First-principles data

When ScZr3N4 (Pm-3m) is calculated with PET-OMat-S (machine-learned potential), the volume is 12 Å³/atom.

When Sc6As2PSb3 (C2/m) is calculated with HSEsol+SOC, the volume is 22 Å³/atom.

When CaTaNi4Pd2 (P-4m2) is calculated with N12, the volume is 14 Å³/atom.

We ran PBEsol on BaNiO2 (Cmcm) and found that its volume is 15 Å³/atom. When it is measured, the volume is 15.66 Å³/atom (diffraction).

We ran PET-OMat-S (machine-learned potential) on Ce2Mn3FeGe4 (C222) and found that its volume is 17 Å³/atom.

When V12Al3Sn (Fm-3) is calculated with HSE06, the volume is 14 Å³/atom.

When CdHg4SSe4 (I-4m2) is calculated with Stillinger-Weber (force field), the volume is 27 Å³/atom.

When ScAl4N5 (Immm) is calculated with PET-OMat-S (machine-learned potential), the volume is 9 Å³/atom.

When Rb2RhF6 (P-3m1) is calculated with PBEsol, the volume is 16 Å³/atom.

We ran SCAN on KO3Br (R3m) and found that its volume is 16 Å³/atom. Experiment gives it a volume of 16.95 Å³/atom (diffraction).

We ran MACE-MPA-0 (machine-learned potential) on Sn3GeO8 (Immm) and found that its volume is 12 Å³/atom.

We ran HSE06 on TlSO2F (P21/m) and found that its volume is 20 Å³/atom.

We ran GFN1-xTB (tight binding) on GaAl4P4Sb (C2) and found that its volume is 22 Å³/atom.

When AlAs is calculated with GFN1-xTB (tight binding), the volume is 22 Å³/atom. Experiment gives it a volume of 22.67 Å³/atom (diffraction).

When Ta3V3N10 (Amm2) is calculated with MACE-MPA-0 (machine-learned potential), the volume is 12 Å³/atom.

We ran PBEsol on HfScGe2Sb2 (Imma) and found that its volume is 20 Å³/atom.

We ran PBEsol on Sc4PAsBi2 (Imma) and found that its volume is 22 Å³/atom.

When Mg4SnGeO8 (Cm) is calculated with rigid-ion Morse (force field), the volume is 10 Å³/atom.

We ran MACE-MPA-0 (machine-learned potential) on Sr3Ca3As4P2 (P-62m) and found that its volume is 28 Å³/atom.

When CoPtCu2 (P4mm) is calculated with MACE-MPA-0 (machine-learned potential), the volume is 13 Å³/atom.

When AuIn4Sb (R-3m) is calculated with PET-MAD-S 1.6 (machine-learned potential), the volume is 27 Å³/atom.

When AgHgS (C2/m) is calculated with r2SCAN, the volume is 24 Å³/atom.

We ran PET-OMat-S (machine-learned potential) on Y2Se3 (R-3c) and found that its volume is 29 Å³/atom.

We ran MEAM (force field) on PtCu2 (I41/amd) and found that its volume is 13 Å³/atom.